DFT results

| Formula | Space group | Case | Method | Remark | Result | lab value |
|---|---|---|---|---|---|---|
| MoGeSi | No. 107 | +3% biaxial strain in the (001) plane, other dimensions held | DFT (LDA) | doubtful | density of states within about 0.2 eV of the Fermi level 0.121 states/eV per atom | - |
| CoNiCu₂ | No. 25 | +1% uniaxial strain along [001] | DFT (PBE) | - | density of states within about 0.2 eV of the Fermi level 0.992 states/eV per atom; mean Fermi velocity 2.602 10⁵ m/s; spin polarisation near the Fermi level -61.12 %; largest spin moment on one atom 1.669 μB; energy relative to the unstrained cell 0.636 meV/atom; uniaxial stress, positive in tension 2.134 GPa | - |
| Li₂ScTaRh₄ | No. 166 | - | rSCAN | - | density of states within about 0.2 eV of the Fermi level 0.437 states/eV per atom | - |
| ScCu | No. 221 | on the lattice of ScAg | DFT (PBE) | - | density of states within about 0.2 eV of the Fermi level 0.825 states/eV per atom; mean Fermi velocity 4.244 10⁵ m/s; shear modulus (Hill average) 28.48 GPa; Young's modulus (Hill average) 69.60 GPa; elastic constant C11 77.81 GPa; elastic constant C12 23.65 GPa | - |
| GeSn2C2 | Imm2 | at 1.5 GPa | rev-vdW-DF2 | doubtful: the average over energy may be far from the value at the Fermi level itself, and can even change the other way | density of states within about 0.2 eV of the Fermi level 0.301 states/eV per atom | - |
| CrWN₂ | No. 164 | +2% uniaxial strain along [0001], other dimensions held | revTPSS | doubtful | density of states within about 0.2 eV of the Fermi level 0.659 states/eV per atom; mean Fermi velocity 4.543 10⁵ m/s | - |
| Ag₃Al₄ | No. 38 | - | DFT (PBE) | - | density of states within about 0.2 eV of the Fermi level 0.315 states/eV per atom | - |
| L10 NiFe | No. 123 | - | DFT (r2SCAN) | - | density of states within about 0.2 eV of the Fermi level 0.619 states/eV per atom; mean Fermi velocity 5.018 10⁵ m/s; spin polarisation near the Fermi level -53.58 %; largest spin moment on one atom 2.963 μB | NiFe (alloy, Fm-3m): ordered moment 2.6 μB (for Fe, neutron diffuse scattering) |
| WHfS₃Te | No. 156 | - | r2SCAN+rVV10 | - | density of states within about 0.2 eV of the Fermi level 0.403 states/eV per atom | - |
| Ga₃N₂As | No. 44 | - | WC | - | density of states within about 0.2 eV of the Fermi level 0.052 states/eV per atom | - |
| PtSi | No. 194 | - | DFT (PBE) | - | density of states within about 0.2 eV of the Fermi level 0.364 states/eV per atom; mean Fermi velocity 8.899 10⁵ m/s | - |
| Nb₄CN₃ | No. 166 | - | DFT (PBE) | - | density of states within about 0.2 eV of the Fermi level 0.426 states/eV per atom | - |
| GeSiCSn | Cm | +1.5% biaxial strain in the (100) plane | DFT (LDA) | - | density of states within about 0.2 eV of the Fermi level 0.272 states/eV per atom; energy relative to the unstrained cell 3.242 meV/atom; mean in-plane stress, positive in tension 2.002 GPa | - |
| SrAg2 | Imma | +3% biaxial strain in the (001) plane | DFT (r2SCAN) | - | density of states within about 0.2 eV of the Fermi level 0.376 states/eV per atom | - |
| PtNiGeSi | No. 6 | +1% biaxial strain in the (100) plane | r2SCAN+rVV10 | - | density of states within about 0.2 eV of the Fermi level 0.261 states/eV per atom | - |
| delta-NbN | - | - | r2SCAN+rVV10 | - | density of states within about 0.2 eV of the Fermi level 0.497 states/eV per atom; mean Fermi velocity 8.318 10⁵ m/s | - |
| HfZrTi2N4 | Cm | +3% uniaxial strain along [010], other dimensions held | DFT (PBEsol) | - | density of states within about 0.2 eV of the Fermi level 0.416 states/eV per atom; energy relative to the unstrained cell 13.76 meV/atom; uniaxial stress, positive in tension 13.78 GPa | - |
| Pd₃Ni₃Zn₂N₂ | No. 99 | - | DFT (r2SCAN) | - | density of states within about 0.2 eV of the Fermi level 0.552 states/eV per atom | - |
| Mn₂Co₅Pt₃ | No. 156 | - | DFT (PBEsol) | doubtful | density of states within about 0.2 eV of the Fermi level 1.115 states/eV per atom; spin polarisation near the Fermi level -13.10 %; largest spin moment on one atom 1.763 μB | - |
| C15 CaIr₂ | - | - | rSCAN | - | density of states within about 0.2 eV of the Fermi level 0.916 states/eV per atom | - |
| AgPb₃ | No. 221 | - | PBE+D3 | doubtful: the k-mesh, or the interpolation on it, may be too coarse | density of states within about 0.2 eV of the Fermi level 0.492 states/eV per atom; mean Fermi velocity 7.263 10⁵ m/s | - |
| Nb2AsP | Imm2 | - | vdW-DF-C09 | doubtful | density of states within about 0.2 eV of the Fermi level 0.182 states/eV per atom; mean Fermi velocity 3.045 10⁵ m/s | - |
| Ni4GeSi3 | Pm | -0.8% uniaxial strain along [001] | DFT (PBE) | - | density of states within about 0.2 eV of the Fermi level 0.291 states/eV per atom; energy relative to the unstrained cell 0.258 meV/atom; uniaxial stress, positive in tension -0.998 GPa | - |
| Sc₅N₄P | No. 87 | +2.25% biaxial strain in the (001) plane | DFT (PBE) | - | density of states within about 0.2 eV of the Fermi level 0.061 states/eV per atom; energy relative to the unstrained cell 14.07 meV/atom; mean in-plane stress, positive in tension 7.472 GPa | - |
| GeC | No. 194 | - | WC | - | density of states within about 0.2 eV of the Fermi level 0.274 states/eV per atom; mean Fermi velocity 6.732 10⁵ m/s; energy relative to the Cm structure 521.2 meV/atom | - |
| TaW | Pm-3m | - | DFT (LDA) | - | density of states within about 0.2 eV of the Fermi level 0.629 states/eV per atom; mean Fermi velocity 7.703 10⁵ m/s; shear modulus (Hill average) 91.11 GPa; Young's modulus (Hill average) 246.6 GPa; energy relative to the Cmmm structure -34.73 meV/atom; Poisson's ratio (Hill average) 0.354 | - |
| face-centered cubic Co | - | -1.2% biaxial strain in the (001) plane | DFT (PBEsol) | - | density of states within about 0.2 eV of the Fermi level 1.135 states/eV per atom; mean Fermi velocity 3.731 10⁵ m/s; spin polarisation near the Fermi level -73.92 %; largest spin moment on one atom 1.612 μB; energy relative to the unstrained cell 2.682 meV/atom; mean in-plane stress, positive in tension -3.475 GPa | Co (cubic close-packed (fcc), nanocrystalline, Fm-3m): ordered moment 1.8 μB (film, 21.6 nm, for Co, 300 K, SQUID magnetometry) |
| TaWN₂ | No. 156 | - | DFT (PBE) | - | density of states within about 0.2 eV of the Fermi level 0.784 states/eV per atom; mean Fermi velocity 2.565 10⁵ m/s | - |
| Fe3CoS2Se2 | Pm | -2% uniaxial strain along [100] | DFT (LDA) | - | density of states within about 0.2 eV of the Fermi level 0.775 states/eV per atom | - |
| HfZr | P-6m2 | - | DFT (PBEsol) | - | density of states within about 0.2 eV of the Fermi level 0.865 states/eV per atom; mean Fermi velocity 3.229 10⁵ m/s | - |
| VTaCSi | No. 160 | at 10 GPa | LAK | - | density of states within about 0.2 eV of the Fermi level 0.875 states/eV per atom; mean Fermi velocity 3.512 10⁵ m/s | - |
| MgRuAs₂ | No. 160 | - | PW91 | - | density of states within about 0.2 eV of the Fermi level 0.920 states/eV per atom; mean Fermi velocity 3.276 10⁵ m/s | - |